DFT results

Task: estimate the PET-OMat-S (machine-learned potential) result for Si4VW [Cmmm].
Answer: softest optical mode frequency at q = 0 (negative if unstable) 174.5 1/cm

Q: What does PET-OMat-S (machine-learned potential) give for hexagonal B2Mg (under biaxial strain of -2.4% in the (11-20) plane, other dimensions fixed)?
A: The softest optical mode frequency at q = 0 (negative if unstable) is 344.3 1/cm.

Q: What does DFT (PBE) give for B2 MgAu [Pm-3m]?
A: The DOS within ~0.4 eV of EF is 0.287 states/eV per atom.

Q: What does vdW-DF-cx give for La2SSe2 [P-3m1] (remark: doubtful: it relaxed to a cell whose proportions differ from the given one's by over 8%)?
A: The CBM effective mass is 0.41 m_0.

Task: estimate the DFT (PBEsol) result for CdZnO2 [P-4m2].
Answer: Hill shear modulus 24.73 GPa, VRH-averaged elastic modulus E 69.54 GPa, stiffness matrix element C11 170.3 GPa, stiffness matrix element C12 78.68 GPa, stiffness matrix element C13 116.4 GPa and stiffness matrix element C33 148.7 GPa

Task: estimate the PET-OMat-S (machine-learned potential) result for CuRuTi2 [P4mm].
Answer: volume per atom 14.6 Å^3/atom

Q: What does GFN1-xTB (tight binding) give for Ge3Si [P-4m2] ([001] axis strained uniaxially by +1.5%)?
A: The volume per atom is 23.8 Å^3/atom.

Q: What does RPBE give for HfMo2 [Fd-3m]?
A: The DOS within ~0.2 eV of EF is 0.537 states/eV per atom.

Task: estimate the DFT (PBEsol) result for In2AlSb2As [I-4m2].
Answer: Hill shear modulus 24.76 GPa, VRH-averaged elastic modulus E 63.73 GPa, stiffness matrix element C11 87.67 GPa, stiffness matrix element C12 23.74 GPa, stiffness matrix element C13 38.48 GPa and stiffness matrix element C33 71.92 GPa

Q: What does DFT (PBEsol) give for Cl6Cs2NaY [Fm-3m]?
A: The isotropic Poisson ratio (VRH) is 0.269, the longitudinal acoustic velocity (polycrystalline average) is 3.336 km/s, the polycrystalline transverse sound velocity is 1.875 km/s and the Debye temperature from elastic constants is 199.3 K.

Q: What does PW91 give for zinc-blende SZn [F-43m]?
A: The hole effective mass (harmonic mean over directions) is 0.363 m_0.
Experiment gives SZn (F-43m) a hole mass of 0.59 m_e (zincblende, 300 K).

Task: estimate the DFT (PBEsol) result for LiAg2Ge [Fm-3m].
Answer: volume per atom 15.6 Å^3/atom
In the lab, it shows a volume of 15.82 Å³/atom (diffraction).

Task: estimate the DFT (PBEsol) result for Bi2O2Se [I4/mmm] (ε_biax = +2.25% in the (001) plane).
Answer: E_strain 10.77 meV per atom and average in-plane stress (tensile positive) 4.221 GPa

Q: What does DFT (PBE) give for zinc-blende AlAs (ε_biax = -2% in the (111) plane)?
A: The volume per atom is 22.9 Å^3/atom.
Measurements on unstrained AlAs (F-43m) find a volume of 22.67 Å³/atom (diffraction).

Task: estimate the DFT (PBEsol) result for antifluorite Na2Te ([110] axis strained uniaxially by -0.8%).
Answer: calculated bandgap energy 2.01 eV

Q: What does DFT (PBEsol) give for Al2Ru3Ti [P4/mmm]?
A: The DOS within ~0.2 eV of EF is 0.653 states/eV per atom, the Hill shear modulus is 109.1 GPa, the VRH-averaged elastic modulus E is 281.6 GPa, the stiffness matrix element C11 is 373.6 GPa, the stiffness matrix element C12 is 144.7 GPa and the stiffness matrix element C13 is 152.4 GPa.

Task: estimate the BLYP result for AlGaSb2 [P-4m2].
Answer: hole effective mass (harmonic mean over directions) 0.088 m_0

Task: estimate the DFT (PBEsol) result for bcc Cr.
Answer: lattice constant a 2.812 Å, density 7.765 g/cm³, mean nearest-neighbour distance 2.435 Å and average nearest-neighbor distance around Cr (CN = 8) 2.435 Å
Experimentally, it has a = 2.884 Å (293 K) and a density of 7.19 g/cm³ (bcc, 293 K).

Q: What does DFT (r2SCAN) give for Ca3Li [Pm-3m] (remark: doubtful: it includes the strain energy of another functional's geometry)?
A: The ΔHf is 0.07 eV per atom.

Q: What does modified Tersoff (force field) give for hexagonal diamond Si [P63/mmc] (ε_biax = -1.5% in the (10-10) plane)?
A: The volume per atom is 19.6 Å^3/atom.
Experiment gives unstrained Si (Fd-3m) a volume of 20.02 Å³/atom (diffraction).

Q: What does PW91 give for Ag2CoTi [P4mm] (remark: doubtful: it includes the strain energy of another functional's geometry)?
A: The ΔHf is 0.00 eV per atom.

Task: estimate the PBEsol on HSE06 bands+SOC result for wurtzite GaN [P63mc].
Answer: orientation-averaged electron mobility at 300 K 1597 cm²/Vs, μe,ab (300 K) 1656 cm²/Vs, c-axis component of the electron mobility tensor at 300 K 1481 cm²/Vs, average electron mobility μe parallel to the strain plane at 300 K 1656 cm²/Vs, out-of-plane electron mobility at 300 K under in-plane strain 1481 cm²/Vs and hole mobility μh at 300 K (averaged over directions) 59.89 cm²/Vs
In experiments on GaN (P63mc), the electron mobility is 1200 cm²/(V s) (wurtzite, bulk), the electron mobility is 900 cm²/(V s) (2H), the electron mobility is 900 cm²/(V s) (bulk) and the hole mobility is 30 cm²/(V s) (wurtzite, highest value).

Q: What does WC give for OsRe3 [Pm-3n]?
A: The volume per atom is 14.7 Å^3/atom.

Task: estimate the MACE-MPA-0 (machine-learned potential) result for D022 Al3V [I4/mmm] ([110] axis strained by -2.4%, remaining dimensions unchanged).
Answer: softest optical mode frequency at q = 0 (negative if unstable) 207.1 1/cm

Q: What does optB86b-vdW give for InN2Sc [R-3m]?
A: The ΔHf is -0.98 eV per atom.

Task: estimate the MACE-MPA-0 (machine-learned potential) result for HfZrCN [P3m1].
Answer: incompressibility 241 GPa

Q: What does DFT (PBEsol) give for RhRu [P3m1] (in the RhCu lattice)?
A: The bulk resistivity at room temperature is 6.9 μΩ-cm.

Q: What does DFT (PBEsol) give for Be2HgS3 [P3m1] (remark: doubtful)?
A: The ⟨ε∞⟩ is 6.867 and the mean long-wavelength refractive index is 2.620.

Task: estimate the PET-OMAD-S (machine-learned potential) result for Ag3Mg4Tl [Im-3m].
Answer: ΔHf -0.17 eV per atom

Q: What does PET-OMAD-S (machine-learned potential) give for B2NP [P3m1]?
A: The ΔHf is -0.35 eV per atom.

Q: What does DFT (PBEsol) give for smithsonite (CO3Zn)?
A: The incompressibility is 131 GPa.
As measured, it has a bulk modulus of 124 GPa.

Task: estimate the DFT (PBEsol) result for L12 AlZr3 (under 6 GPa).
Answer: bulk resistivity at room temperature 27.8 μΩ-cm
In the lab, AlZr3 (Pm-3m) at ambient pressure shows a resistivity of 93 μΩ cm (293 K).